Calculated properties

According to DFT-r2SCAN, the (110) surface of chalcopyrite ZnGeP2 in I-42d, No. 122 has an E_vac − E_VBM of 5.55 eV.
Experiment gives TiO2 (P42/mnm) an ionisation energy of 7.57 eV (single crystal, (001) face, UPS work function plus XPS valence-band edge). At the DFT-r2SCAN level, the (001) surface of TiO2(B) in C2/m shows an E_vac − E_VBM of 7.21 eV.
At the DFT-r2SCAN level, the (120) surface of wurtzite-derived orthorhombic ZnSnN2 in Pna21, No. 33 shows an E_vac − E_VBM of 5.13 eV.
According to DFT-r2SCAN, the (10-11) surface of beta-Mg3As2 in P-3m1 has an E_vac − E_VBM of 3.96 eV.
At the DFT-r2SCAN level, the (001) surface of CdTi2O5 in Cmcm shows an E_vac − E_VBM of 6.69 eV.
At the r2SCAN+rVV10 level, the (210) surface of barite-type BaSeO4 shows an E_vac − E_VBM of 7.59 eV.
According to r2SCAN+rVV10, the (110) surface of Cd2Sb2AsI in C2/c, No. 15 has an E_vac − E_VBM of 5.04 eV.
According to DFT-r2SCAN, the (01-12) surface of SrHf(BO3)2 in R-3, No. 148 has an E_vac − E_VBM of 7.52 eV.